Calculated properties

Crystal  Space group  Theory  Remark  Result  measured
hexagonal Ba2PdMoTe4  P63/m, hexagonal  r2SCAN  the magnetic order is undecided  net magnetic moment μ 0.04 μB/atom  -
(010) monoclinic MgBeSiO4 surface  Pc, monoclinic  r2SCAN  -  γ_surf 0.81 J m⁻²  -
monoclinic ZnTa2O5  C2/c, monoclinic  r2SCAN  -  formation energy from the elements -2.41 eV per atom  -
monoclinic Zr2Te3F2  P21/c, monoclinic  r2SCAN+rVV10  -  net magnetic moment μ 0.00 μB/atom  -
orthorhombic FeInTe2  Fdd2, orthorhombic  r2SCAN+rVV10  -  largest site-resolved magnetic moment 3.29 μ_B; μ_0M 0.00 T; ferromagnetic stabilization energy relative to the lowest competing magnetic order -221 meV per magnetic atom  -
orthorhombic Ca2SnS4  Fdd2, orthorhombic  r2SCAN+rVV10  -  incompressibility 39 GPa  -
monoclinic BiV3O6  P21/c, monoclinic  r2SCAN+U+rVV10  -  average volume per atom 11.3 Å3/atom  -
In2Se3  P-3m1  r2SCAN+rVV10  -  average volume per atom 25.9 Å3/atom  In2Se3 (R-3m): volume 27.85 Å³/atom (diffraction)
WRh3As5  P21/c  r2SCAN+rVV10  -  formation energy from the elements -0.39 eV per atom  -
trigonal PdC  P-3, trigonal  r2SCAN+rVV10  the magnetic order is undecided  largest site-resolved magnetic moment 0.48 μ_B; μ_0M 0.21 T; absolute DOS spin polarization at E_F 79 %; ferromagnetic stabilization energy relative to the lowest competing magnetic order 0.0 meV per magnetic atom  -
orthorhombic NiHf2GeTe5  Cmcm, orthorhombic  r2SCAN+rVV10  -  average volume per atom 27.1 Å3/atom  -
triclinic V6(PO4)4(OH)3F  P1, triclinic  r2SCAN+U  -  calculated smallest valence-to-conduction band separation at the same k-point 0.45 eV  -
(10-10) hexagonal Cr2VTe3 surface  P63/mcm, hexagonal  r2SCAN+rVV10  -  electron work function 4.58 eV  -
orthorhombic SmYMn2AlGe2Si  Amm2, orthorhombic  r2SCAN  -  average volume per atom 19.2 Å3/atom  -
YCuMnO4  P2/m  r2SCAN+U  -  mass per unit volume 5.24 g/cm^3; energy above the convex hull of competing phases 54 meV/atom  -
(201) CuAu-type NaBi surface  -  r2SCAN+rVV10  -  electron work function 3.01 eV  -